Simulation summary

Within r²SCAN+SOC, monoclinic Nb2TiWO8 (space group Cm) (pressure: 9 GPa) is found to have a computed band gap of 0.00 eV.

orthorhombic Sr2ZrTiO6 (space group Pmm2) was studied in r²SCAN+rVV10, where its computed band gap equals 2.80 eV.

KYInTaO6 (space group P4mm) (on the lattice of KYBiTaO6) was studied in LDA, where its computed band gap equals 1.61 eV.

Within HSE06@PBE, trigonal ordered Cd0.875Zn0.125S (space group P3m1) (+1.6% (11-20) biaxial strain, out-of-plane dimension fixed) is found to have a computed band gap of 2.05 eV.

Within PBEsol, monoclinic Mo7Ag (space group C2/m) is found to have a computed band gap of 0.00 eV.

Within PBE0@PBE, defect chalcopyrite CdAl2Se4 (space group I-4) (+2.4% biaxial strain in the (001) plane) is found to have a computed band gap of 3.59 eV. Measurements on unstrained CdAl2Se4 (I-4) find a band gap of 3.08 eV (13 K, optical energy gap).

3C-SiC (space group F-43m) was studied in PBE, where its computed band gap equals 1.42 eV. When it is measured, the band gap is 2.4 eV (3C, zincblende, 298 K).

Within PBEsol0, cubic C (space group Fd-3m) is found to have a computed band gap of 5.95 eV. Measurements on it find a band gap of 5.45 eV (diamond).

Within r²SCAN0, orthorhombic Pb2CdSSe2 (space group Immm) is found to have a computed band gap of 1.74 eV.

Within vdW-DF-cx, hexagonal WMo2TiSe8 (space group P-6m2) is found to have a computed band gap of 0.00 eV.

Within PBEsol, rhombohedral Bi (+1.5% (0001) biaxial strain, out-of-plane dimension fixed) is found to have a computed band gap of 0.00 eV. Measurements on unstrained Bi (R-3m) find a smallest direct gap of 0.01 eV (semimetal, gap at L point, approximate).

Within PBE0@PBE, GaAl3O6 (space group R-3) (+3% uniaxial strain along [0001]) is found to have a computed band gap of 6.89 eV. In experiments on GaAl3O6 (alloy, R-3c), the band gap is 7.88 eV (film, XPS energy-loss onset).